First-principles data

[r2SCANh] La4N2Te3 (C2/m): formation energy = -1.94 eV/atom
[r2SCAN+D4] SbPO2F4 (P-1): volume = 15.2 Å³/atom
[PBEsol+DMFT at 600 K] LiCoBO3 (P-1), double counting: following, kelvin: 600: magnetic ions' share of the states at the poorer edge of the gap by DMFT, taken as 0 if there is no gap or a wide band sets it = 90 %, mean lasting moment of the Co atoms by DMFT = 2.9 μB
[r2SCAN+D4] bismuth oxysulfide (R-3): volume = 19.7 Å³/atom
[r2SCAN] intermetallic ScTaReIr (F-43m): formation energy = -0.65 eV/atom
[r2SCAN+U] manganese vanadium oxide (MnV2O7) (P21/m): volume = 11.4 Å³/atom
[r2SCAN] lutetium iron antimonide (Lu6FeSb2) (P-62m): volume = 25.1 Å³/atom; vs measured: volume 24.87 Å³/atom (diffraction)
[G0W0@r2SCAN, before the exciton] beta-boron oxide (Cmc21): theoretical band gap by G0W0, before the exciton = 12.09 eV
[r2SCAN+rVV10] lutetium tellurate (P42/mnm): net magnetic moment = 0.00 μB/atom
[r2SCAN] manganese iron arsenide (MnFeAs) (Pnma) (remark: the magnetic order is undecided): largest atomic moment = 3.85 μB, magnetisation = 1.03 T, size of the spin polarisation at Fermi level = 40 %, lead of parallel spins over the best other order = -67.7 meV per magnetic atom; vs measured: MnFeAs (Cu2Sb type, P4/nmm): ordered moment 3.6 μB (for Mn, M(II) site, mainly Mn)
[PBE] SrB2O3F2 (P31m): density = 3.93 g/cm³, energy above competing phases = 26 meV/atom, cohesive energy = 6.15 eV/atom
[r2SCAN+rVV10] TlAuS2 (P21/c): shear modulus = 11.9 GPa, Young's modulus = 31.5 GPa